Computed values

formula  space group  case  experiment  functional  average volume per atom [Å³/atom]
C$_{3}$Si$_{2}$Ta  P3m1  -0.8% biaxial strain in the (0001) plane  -  PET-MAD-S 1.6 (machine-learned potential)  11.5
GeN$_{4}$SiSn$_{2}$  Pmc2$_{1}$  -  -  LDA  12.9
GeO$_{4}$Sn$_{2}$Zn  Cm  -  -  PBE  17.1
AuHf$_{2}$  I4/mmm  -  volume 20.19 Å³/atom (diffraction)  PBE  20.5
Fe$_{3}$NiP$_{4}$  Pm  -  -  LDA  10.9
hexagonal pentaniobium trisilicide  -  -3% biaxial strain in the (11-20) plane  unstrained Nb5Si3 (I4/mcm): volume 16.03 Å³/atom (diffraction)  PBEsol  15.3
CuPt-ordered Ga$_{0.5}$Al$_{0.5}$As  -  +3.6% uniaxial strain along [0001]  -  GFN1-xTB (tight binding)  23.3
ordered Mg$_{0.5}$Zn$_{0.5}$O  P$\bar{4}$m2  -  -  PBE  12.3
FHgMgN  P3m1  -  -  PBE  16.7
orthorhombic silicon(IV) sulfide  -  -  volume 24.65 Å³/atom (diffraction)  PBE+D3  24.5
HgMnSe$_{2}$  Cm  +1% uniaxial strain along [001]  -  SevenNet-0+D3(BJ) (machine-learned potential)  27.2
Ba$_{2}$BiSbZn  Ima2  +1.2% biaxial strain in the (100) plane  -  PET-OMat-S (machine-learned potential)  38.6
CdTiH3F3  Pmmm  -1.2% uniaxial strain along [010]  -  PBEsol  14.8
C$_{5}$HfSi$_{4}$  I$\bar{4}$  -  -  PBEsol  11.3
ordered Ge$_{0.125}$Si$_{0.875}$  Cm  at 1 GPa  -  PBEsol  20.1
BrClCsISn  P4/mmm  -1.2% uniaxial strain along [100]  -  PBE  42.1